Computed values

Compound; Space group; System; Theory; Remark; net magnetic moment μ [μB/atom]; experiment
tetragonal Zn2Au9Fe; P4/mmm; -; MS-B86bl; -; 0.27; -
cubic FeKO3; Pm-3m; in the unit cell of KOsO3; LDA (VWN); -; 0.84; -
cubic GaCr; Pm-3m; +1.6% strain along [111], no Poisson relaxation; MS0; -; 0.00; -
rhombohedral VHf3Te8; R-3m; -; DFT-LDA; doubtful; 0.11; -
cubic MnMg6O8; Fm-3m; under uniaxial strain of -0.5% in the [001] direction; vdW-DF-C09; -; 0.20; -
Ti2Cu3; I4/mmm; +2.25% shear strain between [001] and [100]; HISS; -; 0.40; -
FePd3; Pmmn; spins 90° spiral; WC; -; 0.00; FePd3 (Cu3Au type, Pm-3m): saturation moment per atom 1.1 μB (polycrystal, atomically ordered, extrapolated to 0 K, magnetisation)
tetragonal CoOs4Hf5; P4/mmm; -3% (001) biaxial strain; PBEsol+SOC; -; 0.10; -
tetragonal Ga2Au2Ce; I4/mmm; -; r2SCAN meta-GGA; -; 0.19; -
monoclinic AlRhCa2O6; C2/m; -; TPSS; -; 0.19; -
tetragonal Cu4Cr; I4/m; -; DFT (PBEsol); -; 0.63; -
orthorhombic FeNa2H4; Fmmm; 120° spin-spiral state; DFT (PBEsol); -; 0.00; -
ScTi2Cr3; P4/mmm; +2.4% biaxial strain in the (001) plane; DFT (PBEsol); doubtful; 0.00; -
orthorhombic CoFeSi; Pnma; 2.5 GPa; r2SCAN meta-GGA; -; 1.11; -
monoclinic NiKSO4; C2/m; -; PBE+U; -; 0.00; -
cubic Fe2CoSi; Fm-3m; -; PBEsol+SOC; -; 1.06; saturation moment per atom 1.3 μB (polycrystal, 1.8 K, SQUID saturation magnetization)
tetragonal AgNiPt4; P4/mmm; ferromagnetically ordered; optB86b-vdW+SOC; -; 0.19; -
orthorhombic Bi2FeO6; Pnnm; -; HSE06 hybrid DFT; -; 0.26; -
rhombohedral CoLa2MgO6; R-3; under uniaxial strain of -0.8% in the [0001] direction; optB86b-vdW; -; 0.10; -
cubic SnCo; Pm-3m; in the unit cell of CoAl; r2SCAN+SOC; doubtful; 0.15; -
monoclinic VZrO4; P2/c; ferromagnetic (001) sheets with alternating magnetization; DFT (PBEsol); -; 0.00; -
orthorhombic Pt2PdCo3; Amm2; ferromagnetic (010) sheets with alternating magnetization; vdW-DF2; -; 0.00; -
tetragonal MnCs2Cl4; I4/mmm; -; HISS; not the ground state; 0.71; -
rhombohedral FeLaO3; -; under uniaxial strain of -1% in the [11-20] direction; HSE06 hybrid DFT; -; 1.00; unstrained FeLaO3 (orthorhombic perovskite, Pnma): saturation moment per atom 0.0088 μB (single crystal, in a saturating field, weak ferromagnetic moment of canted antiferromagnet)
tetragonal CuPtCo2; P4mm; in the unit cell of Co2NiCu; HISS; -; 0.98; -
orthorhombic HgMn3S4; Pmm2; -; HSE06 hybrid DFT; not the ground state; 1.88; -
MnFe2Sn3; Cmmm; -; DFT-LDA; -; 0.95; -
monoclinic LiAu6Fe2; C2/m; in the unit cell of Fe2Au6Cu; r2SCAN+SOC; -; 0.75; -
hexagonal Ni2Co3Y; P6/mmm; 120° magnetically ordered state; DFT-LDA; -; 0.00; -
monoclinic Cu5NiCo2; C2/m; -; DFT (PBEsol); -; 0.41; -
VMnIr2; P4/mmm; -; PBEsol+SOC; doubtful; 0.39; -
MnAt2; C2/m; -; PBEsol+SOC; -; 0.00; -